Calculated properties

compound	symmetry	system	experiment	theory	remark	result
Sr2Au2Bi	Immm	-	-	HSEsol	-	density of electronic states g(E) within roughly 0.2 eV on either side of the Fermi level 0.365 states/eV per atom
TaNiGa	P-62m	-1% equibiaxial strain in (0001)	-	PET-OMat-S (machine-learned potential)	-	total energy per atom referenced to zero strain 1.534 meV/atom; half-trace of the in-plane stress tensor (compression negative) -2.130 GPa
Pt3Ni4Ge4	P3m1	-	-	DFT (r2SCAN)	-	ΔHf -0.3 eV per atom
Sr5N2Se2	C2/m	-3% biaxial strain in the (001) plane	-	DFT (r2SCAN)	-	me* 0.29 m_0
Ni7AlGe2	I4/mmm	at the lattice parameters of Pt7AlGe2	-	DFT (r2SCAN)	-	mean nearest-neighbour distance 2.589 Å; mean first-shell distance at the Ni site 2.758 Å
LaAlSiO5	C2/c	-	-	DD-r2SCANH	-	strong optical absorption onset E_onset at 10 μm⁻¹ 8.841 eV; R at 589 nm 6.928 %; index of refraction at 589 nm 1.714; extinction coefficient k at 589 nm 0.000; index of refraction at 193 nm 1.849; extinction coefficient k at 193 nm 0.000
Co2NiAl3	P3m1	-	-	PBEsol+DMFT	-	maximum PM-phase persistent d-shell moment 1.188 Bohr magnetons; max. instantaneous d moment 1.740 Bohr magnetons; QP mass enhancement 2.387
CoNiAs	P4/nmm	-	-	LAK	-	density of electronic states g(E) within roughly 0.2 eV on either side of the Fermi level 0.312 states/eV per atom
Mn2FeCo4Ni5	Pmm2	-	-	BEEF-vdW	-	magnetization M 1.3 μB per atom
Zr4C2PSe	P-6m2	on the lattice of Ti4C2PSe	-	r2SCAN+rVV10	-	density of electronic states g(E) within roughly 0.2 eV on either side of the Fermi level 0.320 states/eV per atom
Fe3Al	Fm-3m	-	ordered moment 2.14 μB (for Fe, Fe I site)	TM	-	density of electronic states g(E) within roughly 0.2 eV on either side of the Fermi level 0.875 states/eV per atom; avg. Fermi velocity vF 2.578 10⁵ m/s; spin polarization near the Fermi level -50.34 %; maximum local spin moment 2.339 Bohr magnetons
Ir6Pt	C2/m	-	-	MS1	-	density of electronic states g(E) within roughly 0.2 eV on either side of the Fermi level 0.886 states/eV per atom
Cd3Sn2Se2Te3	C2/m	+1.5% equibiaxial strain in (001)	-	r2SCAN-L	-	density of electronic states g(E) within roughly 0.2 eV on either side of the Fermi level 0.064 states/eV per atom
YRu	Pm-3m	uniaxial [111] strain of -0.75%	-	WC	-	average volume per atom 19 Å³ per atom
fluorite NpO2	-	-	NpO2 (Fm-3m): band gap 2.85 eV (film, 295 K, optical absorption)	HSEsol	-	calculated bandgap 2.5 eV
A15 W	-	-	-	WC	-	density of electronic states g(E) within roughly 0.2 eV on either side of the Fermi level 0.309 states/eV per atom
zinc-blende MoN	-	-	MoN (hexagonal): density 9.18 g/cm³ (theoretical density)	DFT (r2SCAN)	-	ρ 7.340 g/cm³; mean nearest-neighbour distance 2.007 Å; cell length a 4.634 Å; closest interatomic contact involving molybdenum 2.007 Å
Fe3Al2Ge	P-3m1	-	-	DFT-PBEsol	-	bulk modulus B0 204 GPa
HfVSi	P4/nmm	-	-	SevenNet-0 (machine-learned potential)	-	average volume per atom 16 Å³ per atom
Li2PbGeS3Se	Cm	-	-	hybrid DFT (HSE06)	-	calculated bandgap 2.8 eV
V3Mn4Si	R-3m	+1% uniaxial strain along [1-100]	-	DFT-PBEsol	-	magnetization M 0.1 μB per atom
C5H4N2O3S2	P-1	-3.6% (001) biaxial strain, out-of-plane dimension fixed	-	HSE06+D3(BJ)	-	calculated Eg (direct) 3.178 eV
sigma-phase Ta2Al	-	+2.4% (001) biaxial strain, out-of-plane dimension fixed	-	DFT-PBEsol	-	density of electronic states g(E) within roughly 0.4 eV on either side of the Fermi level 0.663 states/eV per atom; total energy per atom referenced to zero strain 25.01 meV/atom; half-trace of the in-plane stress tensor (compression negative) 9.520 GPa
Cr3Pb3STe5	Cm	-	-	PET-OMat-S (machine-learned potential)	-	GH 13.31 GPa; E_Hill 34.72 GPa; Hill-averaged Poisson ratio 0.304; aggregate compressional wave velocity VP 2.594 km/s; transverse wave speed cT in a polycrystalline solid 1.375 km/s; Debye temperature from elastic constants 149.8 K
Nb6Pt7	R-3m	-	-	DFT-PBEsol	-	lowest optical-branch frequency at the BZ center (negative for an imaginary mode) 27.88 cm⁻¹
Pb3CdSe4	Amm2	-	-	r2SCAN+rVV10	-	me* 0.15 m_0
Au2Al2S3Te	C2	-	-	SCAN	doubtful: it includes the strain energy of another functional's geometry	ΔHf -0.6 eV per atom
RhPb2	Fm-3m	-	-	PET-OMat-S (machine-learned potential)	-	ΔHf 0.0 eV per atom
Au2GeO3	Cc	-	-	SevenNet-l3i5 (machine-learned potential)	-	lowest optical-branch frequency at the BZ center (negative for an imaginary mode) 25.41 cm⁻¹
Cr2Co3Sn2	R3m	-1% equibiaxial strain in (0001)	-	DFT-PBEsol	-	density of electronic states g(E) within roughly 0.2 eV on either side of the Fermi level 1.043 states/eV per atom; spin polarization near the Fermi level 92.99 %; maximum local spin moment 2.449 Bohr magnetons; total energy per atom referenced to zero strain 2.988 meV/atom; half-trace of the in-plane stress tensor (compression negative) -3.337 GPa
Sr2MgO2I2	C2/m	+2% biaxial strain in the (001) plane	-	DFT (r2SCAN)	-	calculated Eg (direct) 4.030 eV
NaLi2IrH6	P-3m1	-	-	DFT (LDA)	-	elastic tensor component C33 88.24 GPa; elastic tensor component C44 4.71 GPa; Hill-averaged Poisson ratio 0.264